NaMoF6 (Fm-3m): theory against experiment

Lattice constant a
- experiment: 8.15 Å (cubic, NaSbF6 type, X-ray powder diffraction)
- experiment: 8.194 Å (diffraction)
- calculated, r2SCAN: 8.272 Å

Volume
- experiment: 17.19 Å³/atom (diffraction)
- calculated, r2SCAN: 17.9 Å³/atom
- calculated, PET-OMat-S (machine-learned potential): 18.98 Å³/atom
- calculated, MACE-MPA-0 (machine-learned potential): 20.07 Å³/atom
- calculated, CHGNet 0.3.0 (machine-learned potential): 18.44 Å³/atom
- calculated, PBEsol: 18.16 Å³/atom